compound  symmetry  case  functional  result  experimental value
Ni$_5$In$_2$  Cccm, #66  +3% biaxial strain in the (001) plane  r2SCAN meta-GGA  cell parameter a 6.466 Å; cell parameter along the b axis 11.52 Å; c lattice constant 5.162 Å; D$_{calc}$ 9.039 g cm⁻³; average nearest-neighbor distance 2.496 Å; minimum first-shell distance around In 2.625 Å  -
ErFeC$_2$  Amm2, #38  -  GGA-PBEsol  cell parameter a 3.614 Å; cell parameter along the b axis 4.477 Å; c lattice constant 5.732 Å; D$_{calc}$ 8.849 g cm⁻³; average nearest-neighbor distance 1.807 Å  a = 3.531, b = 4.543, c = 5.98 Å (polycrystal, powder diffraction, on the paper's own axes)
Pb3Hg2S2Te3  Cm  -0.8% uniaxial strain along [010]  GGA-PBEsol  cell parameter a 15.02 Å; cell parameter along the b axis 4.270 Å; c lattice constant 10.35 Å; D$_{calc}$ 8.625 g cm⁻³; average nearest-neighbor distance 2.835 Å; minimum first-shell distance around Te 2.752 Å  -
In$_4$AlPSb$_4$  Imm2, #44  -  r2SCAN meta-GGA  cell parameter a 4.461 Å; cell parameter along the b axis 22.58 Å; c lattice constant 6.309 Å; D$_{calc}$ 5.248 g cm⁻³; average nearest-neighbor distance 2.679 Å  -